compound  symmetry  case  functional  remark  result  experimental value
VNF  Cmmm, No. 65  -  DFT (PBEsol)  not the ground state  energy of formation -1.43 eV per atom  -
VNbO4  Cmmm, No. 65  +2.4% uniaxial strain along [100]  DFT (PBEsol)  -  net moment 0.30 μB per atom  -
GeSi3O8  C2/m, No. 12  -1% uniaxial strain along [001]  rigid-ion Morse (force field)  -  energy relative to the unstrained cell 0.964 meV/atom; uniaxial stress, positive in tension -3.639 GPa  -
Hf2ZrO6  P-3m1  -  DFT (PBE)  doubtful: it includes the strain energy of another functional's geometry  energy of formation -3.48 eV per atom  -
NaBe2BO3F2  R32, No. 155  -  GW (G₀W₀@PBE)  -  calculated smallest direct gap 8.786 eV  -
TiWCu2  P4mm, No. 99  -  EAM (force field)  doubtful: it relaxed to a cell whose proportions differ from the given one's by over 8%  lowest optical phonon at the zone centre (negative if imaginary) 138.1 cm⁻¹  -
TiTaGeSi3  C222, No. 21  -1.5% biaxial strain in the (010) plane  LDA+SOC  -  density of states within about 0.4 eV of the Fermi level 0.294 states/eV per atom  -
Sn2GeSi  Pmm2, No. 25  -  PET-MAD-S 1.6 (machine-learned potential)  -  energy of formation 0.12 eV per atom  -
3R-tungsten disulfide  R3m, No. 160  -  HSEsol  -  calculated band gap 1.39 eV  optical gap = 2.07 eV (3R)
fct CoPt  -  spins ferromagnetic  DFT (PBEsol)  -  lattice constant a 2.659 Å; lattice constant c 3.673 Å; density 16.24 g/cm³; mean distance to the nearest neighbour 2.628 Å  CoPt (P4/mmm): a = 2.691, c = 3.684 Å (diffraction); CoPt (phase not stated): density = 15.74 g/cm³ (annealed, partially ordered)
bridgmanite (MgSiO3)  Pnma  -  DFT (PBEsol)  -  energy relative to the P21/c structure 131.7 meV/atom  -
bismuth triiodide (BiI3)  P-31m, No. 162  -  PBE+D3(BJ)  without LO-TO splitting  top optical phonon 140 cm⁻¹  -